Simulation summary

We ran r2SCAN meta-GGA on lead hydroxyiodide in C2/m and found that its V/N is 22.2 A^3/atom. Experimentally, Pb(OH)I (Pnma) has a volume of 21.56 Å³/atom (diffraction).
When tetratantalum hafnium pentacarbide in I4/m is calculated with r2SCAN meta-GGA, the magnetization M is 0.00 Bohr magnetons per atom.
We ran GGA-PBE on Th3Co2Si2 in Immm and found that its magnetization M is 0.00 Bohr magnetons per atom.
When tin selenide in P63mc is calculated with r²SCAN+rVV10, the heat of formation is -0.40 eV atom⁻¹. Experimentally, SnSe (Pnma) has a formation enthalpy of -83.27 kJ/mol (298 K, Knudsen effusion mass spectrometry).